{"formula": "orthorhombic MnCl₂ (manganous chloride)", "sg": "Pnnm", "xc": "r²SCAN+U+rVV10", "theoretical least direct gap [eV]": 4.04}
{"formula": "TmMgIn", "sg": "P-62m", "xc": "DFT-PBE", "density [g/cm³]": 6.84, "energy above competing phases [meV/atom]": -74, "states at Fermi level [per eV per atom]": 0.16}
{"formula": "triclinic SeOCl₄Br₂", "sg": "P1", "xc": "optB86b-vdW", "formation energy [eV per atom]": -0.34}
{"formula": "Eu3V2O7", "sg": "I4/mmm", "xc": "DFT (r2SCAN)", "magnetic moment [μB per atom]": 1.92}
{"formula": "CsHgPO4", "sg": "C2", "xc": "r²SCAN+rVV10", "volume [Å³ per atom]": 19.1}
{"formula": "triclinic ordered TlHgSe₁.₅S₀.₅", "sg": "P1", "xc": "DD-RSH-CAM with spin-orbit coupling", "theoretical band gap [eV]": 1.82}
{"formula": "SrAl2S4", "sg": "Cccm", "xc": "DFT-PBE", "formation energy [eV per atom]": -1.47}
{"formula": "rhombohedral KLuSe₂O₈", "sg": "R-3", "xc": "DFT (r2SCAN)", "formation energy [eV per atom]": -1.67}
{"formula": "zabuyelite (Li2CO3)", "sg": "C2/c", "xc": "DFT (r2SCAN)", "volume [Å³ per atom]": 9.6, "experiment": "volume = 9.88 Å³/atom (diffraction)"}
{"formula": "tetragonal VCo₂O₄", "sg": "I4₁/amd", "xc": "r²SCAN+U", "formation energy [eV per atom]": -1.76}
{"formula": "Tl2GeBr6", "sg": "P-3m1", "xc": "rev-vdW-DF2", "formation energy [eV per atom]": -0.64}
{"formula": "spinel CoFe2O4", "sg": "Fd-3m", "xc": "DFT (r2SCAN)", "volume [Å³ per atom]": 10.5}
{"formula": "triclinic H₃₀Si₁₄C₆O₂₅", "sg": "P1", "xc": "DFT (r2SCAN)", "electronic permittivity": 1.85}
{"formula": "monoclinic Cu₃AgCl₄", "sg": "C2/m", "xc": "hybrid DFT (HSE06)", "theoretical least direct gap [eV]": 3.07}
{"formula": "orthorhombic Sn₂MgF₆", "sg": "Fdd2", "xc": "DFT-PBE", "formation energy [eV per atom]": -2.65}
{"formula": "IrSbP", "sg": "P213", "xc": "DFT (r2SCAN)", "density [g/cm³]": 10.31, "energy above competing phases [meV/atom]": 220, "cohesive energy [eV/atom]": 4.77, "states at Fermi level [per eV per atom]": 0.50}
{"formula": "orthorhombic Co₂Mn₂B", "sg": "Ibam", "xc": "DFT (r2SCAN)", "magnetic moment [μB per atom]": 0.00}
{"formula": "cubic ordered Nb₃In₀.₅Al₀.₅", "sg": "F4₁32", "xc": "DFT (r2SCAN)", "formation energy [eV per atom]": -0.15}
{"formula": "orthorhombic Ni₄YSi", "sg": "Cmmm", "xc": "DFT (r2SCAN)", "volume [Å³ per atom]": 13.3}
{"formula": "tetragonal SnK₂O₂F₂", "sg": "I4/mmm", "xc": "r²SCAN+rVV10", "magnetic moment [μB per atom]": 0.00}
{"formula": "EuO3H4Cl", "sg": "Pmn21", "xc": "the learned potential PET-OMATPES, at its own relaxed structure and not DFT's", "volume, as a learned potential alone relaxes it [Å³ per atom]": 10.62, "formation energy, as a learned potential alone relaxes it [eV per atom]": -1.672, "energy above rivals, as a learned potential alone relaxes it [meV per atom]": 15}
{"formula": "tetragonal SnMn₂O₆", "sg": "P4₂/mnm", "xc": "DFT (r2SCAN)", "density [g/cm³]": 5.91, "energy above competing phases [meV/atom]": 51, "cohesive energy [eV/atom]": 4.88}
{"formula": "orthorhombic NbTl₂RbO₄", "sg": "Imm2", "xc": "r²SCAN+rVV10", "formation energy [eV per atom]": -1.93}
{"formula": "cubic K₂ZnF₄ (dipotassium tetrafluorozincate)", "sg": "Fd-3m", "case": "compare: structure", "xc": "RPBE", "volume in RPBE [Å³ per atom]": 19.78, "formation energy in RPBE [eV per atom]": -2.482, "experiment": "K2ZnF4 (I4/mmm): volume = 15.42 Å³/atom (diffraction)"}
{"formula": "NaIrO3", "sg": "Cmcm", "xc": "DFT-PBE", "formation energy [eV per atom]": -1.06}
{"formula": "orthorhombic MgRb₂H₄", "sg": "Pnma", "xc": "an optimally tuned hybrid (PBE-based)", "tuned share of exact exchange at short range [%]": 49.0, "spread of the Wannier function that it's tuned on [Å²]": 3.93}
{"formula": "hexagonal Ga₃Nb₂Hf₃", "sg": "P6₃/mcm", "xc": "DFT-PBE", "magnetic moment [μB per atom]": 0.00}
{"formula": "monoclinic CaSi₂CN₂", "sg": "Cc", "xc": "DFT (r2SCAN)", "density [g/cm³]": 3.28, "cohesive energy [eV/atom]": 5.79}
{"formula": "tetragonal CrTl₂Br₄", "sg": "P4/mmm", "xc": "r²SCAN+U+rVV10", "density [g/cm³]": 5.46, "energy above competing phases [meV/atom]": 44}
{"formula": "monoclinic Cu₈Cs₃Se₈", "sg": "Cm", "case": "without spin polarization", "xc": "r²SCAN+rVV10", "volume [Å³ per atom]": 24.4}
{"formula": "NaCl-type neptunium monoantimonide", "xc": "DFT-PBE", "largest atomic moment [μB]": 3.70, "magnetisation [T]": 0.76, "size of the spin polarisation at Fermi level [%]": 98, "lead of parallel spins over the best other order [meV per magnetic atom]": 9.1, "experiment": "ordered moment = 2.5 μB (NaCl type, for Np)"}
{"formula": "monoclinic CuMnTe₂O₆", "sg": "P2₁/c", "xc": "hybrid DFT (HSE06)", "theoretical least direct gap [eV]": 1.85}